Pt2PdRh (space group P4/mmm)
functional: r²SCAN
volume per atom: 15 A^3/atom

LiBa2ScO4 (space group Cmc21)
functional: GGA-PBE
volume per atom: 17 A^3/atom

Al2Si2O5F4 (space group P1)
functional: r²SCAN
volume per atom: 11 A^3/atom

Al2NiCo (space group Fm-3m)
functional: GGA-PBE
volume per atom: 12 A^3/atom

Li2CdS2 (space group P-4m2)
functional: HSEsol
volume per atom: 19 A^3/atom

CsGaS2 (space group I-42d)
functional: GGA-PBE
volume per atom: 30 A^3/atom
lab value: CsGaS2 (C2/c): volume 30.83 Å³/atom (diffraction)

ReMn2LiO6 (space group R3)
functional: r²SCAN
volume per atom: 10 A^3/atom

Co2P (space group Fm-3m)
functional: r2SCAN+rVV10
volume per atom: 11 A^3/atom
lab value: Co2P (Pnma): volume 10.92 Å³/atom (diffraction)

HfCs2O3 (space group Cmcm)
functional: B3LYP
volume per atom: 23 A^3/atom

MnLi5N4 (space group Pmmn)
functional: GGA-PBE
volume per atom: 10 A^3/atom

Ni2PdBr6 (space group P-3m1)
functional: r2SCAN+rVV10
volume per atom: 24 A^3/atom

Pd2SmO4 (space group I41/a)
functional: GGA-PBE
volume per atom: 13 A^3/atom

Ti2Hf (space group P6/mmm)
functional: r²SCAN
volume per atom: 19 A^3/atom

Th4Ni3Ir (space group P21/m), no spin
functional: r²SCAN
volume per atom: 22 A^3/atom

PbCdCa (space group P-62m)
functional: r²SCAN
volume per atom: 28 A^3/atom

DyLiS2 (space group P63mc)
functional: r²SCAN
volume per atom: 21 A^3/atom

SiPNCl6 (space group P-1)
functional: r2SCAN+D4
volume per atom: 25 A^3/atom

Fe4TiSc (space group P63mc)
functional: r²SCAN
volume per atom: 14 A^3/atom

Pd3KBr7 (space group R3)
functional: r2SCAN+rVV10
volume per atom: 27 A^3/atom

RuNa3O4 (space group P2/c)
functional: r²SCAN
volume per atom: 12 A^3/atom

BaCu2CdC4N4 (space group P4/mmm)
functional: r²SCAN
volume per atom: 20 A^3/atom

Ru2CoCaSi2 (space group Cmmm)
functional: r²SCAN
volume per atom: 15 A^3/atom

Mo2W3Te6Cl6 (space group Cm)
functional: r2SCAN+rVV10
volume per atom: 25 A^3/atom

ordered Na0.5Li0.5BF4 (space group P-4n2)
functional: r2SCAN0
volume per atom: 12 A^3/atom

VBrCl2 (space group C2/m)
functional: GGA-PBE
volume per atom: 30 A^3/atom

VMnO3 (space group R-3)
functional: r²SCAN
volume per atom: 10 A^3/atom

Co2Mo4N (space group Fd-3m)
functional: r²SCAN
volume per atom: 13 A^3/atom

C3N (space group R-3m)
functional: r2SCAN+rVV10
volume per atom: 8 A^3/atom

Al3Cu10Hf3 (space group Pm-3m)
functional: r²SCAN
volume per atom: 14 A^3/atom

RaCs2SbBr (space group P3m1), nonmagnetic calculation
functional: r2SCAN+rVV10
volume per atom: 50 A^3/atom

Mg2Ni5CuB (space group I4/mmm)
functional: r²SCAN
volume per atom: 11 A^3/atom

Lu2O3 (lutetium(III) oxide) (space group R-3c), nonmagnetic calculation
functional: GGA-PBE
volume per atom: 14 A^3/atom
lab value: Lu2O3 (I213): volume 14.02 Å³/atom (diffraction)